Computed values

GFN1-xTB (tight binding) run on SnGe3Si6 (Imm2), +1.5% biaxial strain in the (100) plane finished: volume = 23.9 Å³/atom
r2SCAN meta-GGA run on TiSn2O4 (P42/mbc) finished: lattice constant a = 8.534 Å, lattice constant c = 5.922 Å, density = 5.378 g/cm³, mean distance to the nearest neighbour = 2.010 Å; vs experimental value: a = 8.492, c = 5.923 Å (X-ray diffraction)
r2SCANh run on wurtzite-derived Mg2SbN3, ε = -2.4% along [001], all other strain components zero finished: computed smallest direct gap = 2.692 eV
WC run on TlPO4 (I-4) finished: energy of formation = -1.55 eV/atom
r2SCAN meta-GGA run on InScS2 (P63/mmc), (0001)-plane biaxial strain: -1.5% finished: volume = 22.0 Å³/atom
PET-OMat-S (machine-learned potential) run on Al2In3P5 (I-4m2), (001)-plane biaxial strain: +2% finished: energy relative to the unstrained cell = 5.578 meV/atom, mean in-plane stress, positive in tension = 1.815 GPa
GGA-PBEsol run on In2Ga5As7 (R3m) finished: volume = 24.2 Å³/atom
r2SCAN meta-GGA run on Mg2PbSiBi4 (I-4) finished: density of states within about 0.2 eV of the Fermi level = 0.046 states/eV per atom